First-principles data

Within r2SCAN+U, NiAsO3 [P-1] is found to have an atomic volume of 11.9 A^3/atom. AsSe2 [P2_1] was studied in r2SCAN+rVV10, where its formation energy equals -0.09 eV/atom. GeTe3Zr [Pnma] was studied in r2SCAN+D4, where its atomic volume equals 32.3 A^3/atom. Within r2SCAN+rVV10, As3Y4 [R-3m] is found to have a crystal density of 5.19 g/cm^3, a formation energy ΔEcp relative to the most competing phases of 55 meV/atom, a cohesive energy of 5.31 eV/atom and an electronic density of states at the Fermi level N(EF) of 0.38 per eV per atom. Within HSE06, with r2SCAN's spin-orbit correction, As2Te3 [P2_1/c] is found to have a calculated band gap energy Eg of the photodiode material of 1.08 eV. GeSe2 [Fdd2] was studied in r2SCAN with the gap of HSE06, with independent particles, where its 633 nm k value of the film equals 0.00 and its film n at 633 nm equals 2.76. In the lab, LuAlO3 (Pnma) shows a thermal conductivity of 11 W/(m K) (perovskite, single crystal, 298 K, undoped, approximate average of literature data) and a thermal conductivity of 11 W/(m K) (perovskite, single crystal, undoped, approximate literature average). LuAlO3 [Pnma] was studied in r2SCAN meta-GGA, where its κL along a at 300 K (BTE, r2SCAN) equals 10.37 W/mK, its b-axis lattice thermal conductivity at 300 K from the Boltzmann transport equation with r2SCAN equals 11.55 W/mK, its lattice thermal conductivity along [001] at 300 K obtained by solving the BTE with r2SCAN force constants equals 11.40 W/mK, its phonon mean free path at 50% cumulative lattice thermal conductivity at 300 K (BTE, r2SCAN) equals 93.0 nm, its average lattice thermal conductivity κL at 300 K without isotope scattering (Boltzmann transport equation, r2SCAN) equals 11.14 W/mK and its relative weight of four-phonon processes in the scattering of heat-conducting phonons at 300 K (r2SCAN Boltzmann transport) equals 5.8 %. Bi2SbTe3 [P-3m1] was studied in HSE06 with spin-orbit coupling, where its E_inv (HSE06, negative for inverted bands) equals -0.57 eV, its bandgap calculated using HSE06 with SOC equals 0.00 eV and its topologically nontrivial band gap calculated with HSE06 equals 0.00 eV. coloradoite (HgTe) (temperature: 300) was studied in Boltzmann equation in PBEsol, where its average phonon linewidth-to-frequency ratio at 300 K from the Boltzmann transport equation with PBEsol equals 3.89 % and its coherence fraction κC/κL at 300 K (PBEsol, BTE) equals 3.45 %. The (0001) surface of MnAl2Si [P63/mmc] was studied in r2SCAN meta-GGA, where its surface energy per unit area equals 1.57 J/m². Within r2SCAN with independent particles and HSE06's gap, spinel In2O4Zn [Fd-3m] (gap: HSE06, wavelength: 589, thickness: 500) is found to have a polarization anisotropy of the absorption onset of 0.00 eV, an absorption coefficient at 589 nm of 0.00 per μm, a photovoltaic efficiency limit for an absorber thickness of 500 nm of 1.3 %, an independent-particle electronic dielectric constant of 3.81 and an Abbe number of 24.4. B2RuSc(100) [Pnma] was studied in r2SCAN meta-GGA, where its work function φ equals 3.06 eV. CrLaOS2 [Pnma] was studied in r2SCAN meta-GGA, where its maximum on-site magnetic moment equals 2.42 μB, its volume magnetization μ0M equals 0.40 T and its E(lowest non-FM order) − E(FM) equals 1 meV per magnetic atom. Experiment gives O2Sn (P42/mnm) a shear modulus of 101.8 GPa (single crystal, average of measured elastic constants) and a Young's modulus of 263 GPa (298 K). pyrite-type O2Sn [Pa-3] was studied in r2SCAN meta-GGA, where its modulus of elasticity in shear equals 117 GPa and its Young's modulus equals 301 GPa. As3Sb4 [R-3m] was studied in r2SCAN+rVV10, with independent particles, where its 193 nm k value of the film equals 2.23 and its film n at 193 nm equals 0.75. Within r2SCAN meta-GGA, OSc4Zr [R-3m] is found to have a maximum on-site magnetic moment of 0.24 μB, a volume magnetization μ0M of 0.00 T, an absolute spin polarisation at the Fermi level of 0.00 % and an E(lowest non-FM order) − E(FM) of -10 meV per magnetic atom.